Calculated properties

Compound	Symmetry	System	measured	Theory	Remark	Result
Na2CN2	C2/m	-	-	HSE06+BSE	-	binding energy of the lowest zero-momentum exciton 1.290 eV; 589 nm refractive index with excitonic contributions included 1.826
Ti2ZnN	P63/mmc	-	-	r²SCAN+SOC	-	density of states within about 0.2 eV of the Fermi energy 0.491 states/eV per atom
Zn2Cd2STe3	Amm2	-	-	PET-MAD-S 1.6 (machine-learned potential)	-	mean atomic volume 29.2 Å^3/atom
Cs2KZrOH5	I4mm	-1% uniaxial strain along [100]	-	r2SCAN meta-GGA	without LO-TO splitting	highest optical phonon frequency at Γ 1469 cm^-1
Ni4CaO8	R-3m	-	-	rev-vdW-DF2	-	calculated band gap Eg 0.00 eV
half-Heusler NiYSb	-	biaxial ε∥ = -3.6%, (001) plane	unstrained NiYSb (F-43m): volume 20.96 Å³/atom (diffraction)	DFT (PBEsol)	-	mean atomic volume 19.5 Å^3/atom
Co4MoTi5	P4/mmm	biaxial ε∥ = +1.5%, (110) plane	-	r2SCAN meta-GGA	-	mean atomic volume 13.6 Å^3/atom
InCsBr3	Fm-3m	at the lattice parameters of CsInCl3	-	DFT (PBEsol)	-	mean distance to the closest neighbouring atom 2.945 Å; mean first-shell distance at the Br site 2.719 Å
Pt5LaP	P4/mmm	-	-	HISS+SOC	-	calculated band gap Eg 0.00 eV
LaPdPb	P63mc	-	-	DFT (PBEsol)	-	volumetric mass density 10.24 g/cm^3; mean distance to the closest neighbouring atom 2.964 Å; unit-cell edge length a 4.834 Å; unit-cell edge length c 7.250 Å; average Pd-site bond length (7 nearest neighbors) 3.092 Å
HgLi2Br4	I-42m	P = 0.5 GPa	-	r2SCAN meta-GGA	-	static dielectric constant 6.5
La2SeSO6Cl2	Pm	-	-	DFT (PBEsol)	-	mean high-frequency relative permittivity 3.045; static refractive index n(0) averaged over directions 1.745